Simulation summary

Crystal; Symmetry; Functional; K_0 [GPa]; measured
dwornikite (NiSO4·H2O); -; r2SCAN0, Reuss's bound, as under hydrostatic pressure; 64; bulk modulus 60 GPa (monoclinic kieserite type (alpha), high-pressure crystallography)
marcasite-type FeSe2; Pnnm; AM05; 138; bulk modulus 114.1 GPa (marcasite-type orthorhombic, single crystal, 300 K, single-crystal X-ray microdiffraction in diamond anvil cell)
cobalt fluoride CoF2; P42/mnm; BEEF-vdW; 93; bulk modulus 104 GPa (at room temperature, by x-ray diffraction under pressure)
Ca2N; R-3m; PBE0; 36; bulk modulus 45 GPa (synchrotron powder XRD in a diamond-anvil cell at room temperature)